DFT results

We ran r²SCAN on TiAl (titanium aluminide) (P4/nmm, tetragonal) and found that its N(E) within ~0.2 eV of E$_F$ is 0.912 states/eV per atom and its average electron speed at the Fermi level is 2.585 10⁵ m/s.

We ran GGA-PBEsol on ordered HfSn$_{0.5}$Ge$_{0.5}$O$_4$ (Cmmm, orthorhombic) ((010) biaxial strain, ε$_∥$ = +1.5%, ε$_⊥$ = 0) and found that its computed direct band gap is 1.659 eV.

When La$_3$ScO$_6$ (P3m1, trigonal) is calculated with HSEsol, the computed direct band gap is 5.053 eV.

When Y$_2$Ga$_3$N$_5$ (Immm, orthorhombic) is calculated with r²SCAN, the cell volume per atom is 11.8 Å3/atom.

We ran GGA-PBEsol on ordered ScIn$_{0.5}$Ga$_{0.5}$O$_3$ (P$\bar{3}$m1, trigonal) (ε$_{biax}$ = -0.8% in the (0001) plane) and found that its computed direct band gap is 2.308 eV.

When a sheet of PtMoSe4 is calculated with WC, the N(E) within ~0.2 eV of E$_F$ is 0.821 states/eV per atom.

We ran rev-vdW-DF2 on SbB2P3 (Cmcm) and found that its cell volume per atom is 18.2 Å3/atom.

When Sc$_2$FeO$_3$S (P$\bar{6}$m2, hexagonal) (moments aligned ferromagnetically) is calculated with MS2, the N(E) within ~0.4 eV of E$_F$ is 0.059 states/eV per atom, the DOS spin polarization near E$_F$ is -10.13 % and the maximum site-projected spin moment is 3.601 μB.

We ran AM05 on ScTaO$_4$ (scandium tantalate) (P2$_1$/c, monoclinic) and found that its directionally averaged hole effective mass (harmonic mean) is 2.710 mₑ.

When WS$_2$ (tungsten disulfide) (P6$_3$/mmc, hexagonal) is calculated with PBE+D3(BJ), the directionally averaged hole effective mass (harmonic mean) is 0.636 mₑ, the arithmetic mean of the Voigt and Reuss shear moduli is 49.46 GPa, the modulus of elasticity (Hill average) is 118.6 GPa, the elastic modulus C$_{11}$ is 253.7 GPa and the elastic modulus C$_{12}$ is 53.22 GPa. Experimentally, WS2 (P63/mmc) has a Young's modulus of 302.4 GPa (monolayer). Experimentally, WS2 (single layer, P63/mmc) has a hole mass of 0.4 m_e (monolayer, film, 110 K, ARPES).

We ran PBE0@PBE on ordered RbTa$_{0.5}$Nb$_{0.5}$O$_3$ (Pmm2, orthorhombic) and found that its computed band gap is 4.60 eV.

We ran TPSS on Ba$_2$AlTaO$_6$ (barium aluminum tantalate) (P4/mmm, tetragonal) (remark: doubtful) and found that its directionally averaged hole effective mass (harmonic mean) is 1.401 mₑ.

We ran LDA on fluorite-type silica and found that its ΔE$_f$ is -2.11 eV per atom. Experimentally, SiO2 (alpha, P3121) has a formation enthalpy of -910.94 kJ/mol (298 K).

We ran LDA on BN (boron nitride) (P$\bar{6}$m2, hexagonal) (ε$_{biax}$ = +3% in the (0001) plane) and found that its lowest optical-branch frequency at the BZ center (negative for an imaginary mode) is 56.90 cm^-1.

When ZrSiTe (P4/nmm) is calculated with LDA, the ΔE$_f$ is -0.89 eV per atom.

When TiTaNb2N4 (P3m1) is calculated with PET-MAD-S 1.6 (machine-learned potential), the elastic modulus C$_{44}$ is 175.5 GPa.

When ordered Zr$_{0.25}$Ti$_{0.75}$O$_2$ (P$\bar{4}$m2, tetragonal) is calculated with GFN1-xTB (tight binding), the conduction-band effective mass is 1.15 mₑ.

We ran BLYP on TaNb$_2$HfC$_3$ (R3m, rhombohedral) and found that its N(E) within ~0.2 eV of E$_F$ is 0.441 states/eV per atom.

We ran GGA-PBEsol on Al$_5$BN$_6$ (P3m1, trigonal) (under an applied pressure of 2.5 GPa) and found that its directionally averaged hole effective mass (harmonic mean) is 0.865 mₑ.

We ran GGA-PBEsol on Nb$_2$TiVSe$_8$ (C2/m, monoclinic) and found that its magnetic moment is 0.18 μ_B/atom.

When YScGaN$_3$ (Imm2, orthorhombic) is calculated with optB88-vdW, the conduction-band effective mass is 0.38 mₑ.

We ran r²SCAN on Ba4Co2In2O9 (Fmmm) and found that its magnetic moment is 0.00 μ_B/atom.

When ordered Sc$_{0.5}$In$_{0.5}$N (Pm, monoclinic) is calculated with PET-MAD-S 1.6 (machine-learned potential), the compression modulus is 197 GPa.

We ran vdW-DF on PbHgSeTe (R3m) and found that its ΔE$_f$ is -0.31 eV per atom.

We ran EAM (force field) on Co$_4$TiAl$_3$ (Im$\bar{3}$m, cubic) and found that its elastic modulus C$_{11}$ is 117.3 GPa, its elastic modulus C$_{12}$ is 121.4 GPa and its elastic modulus C$_{44}$ is 69.34 GPa.

We ran GGA-PBE on CuBiSe$_2$ (R3m, rhombohedral) and found that its cell volume per atom is 27.8 Å3/atom.

When MoO3 (Cmcm) (at 1 GPa) is calculated with rev-vdW-DF2, the cell volume per atom is 12.4 Å3/atom. Measurements on MoO3 (Pnma) at ambient pressure find a volume of 12.69 Å³/atom (diffraction).

When ordered Ba$_{0.5}$Sr$_{0.5}$ZrO$_3$ (Pmm2, orthorhombic) is calculated with PET-OMat-S (machine-learned potential), the cell volume per atom is 14.9 Å3/atom.

When GeBiSbSe$_4$ (I$\bar{4}$m2, tetragonal) is calculated with GGA-PBEsol, the cell length a is 5.707 Å, the cell parameter along the c axis is 11.16 Å, the calculated density is 6.570 g/cc and the average nearest-neighbour interatomic distance is 2.807 Å.

When corundum-type indium oxide (shear strain of +3% between the [1$\bar{1}$00] and [0001] directions) is calculated with LDA (remark: doubtful), the directionally averaged hole effective mass (harmonic mean) is 1.583 mₑ.

We ran GGA-PBEsol on BaTi2SnO6 (P4/mmm) (remark: without LO-TO splitting) and found that its highest phonon wavenumber at q = 0 (without LO–TO splitting) is 699 cm^-1.

We ran HSE06@PBE on TaNbO5 (P2/m) (+1.5% shear strain between [001] and [010]) (remark: doubtful: the cells may differ in a second way, such as a distortion that only some of them made, so their differences needn't come from the stated change) and found that its computed band gap is 3.84 eV.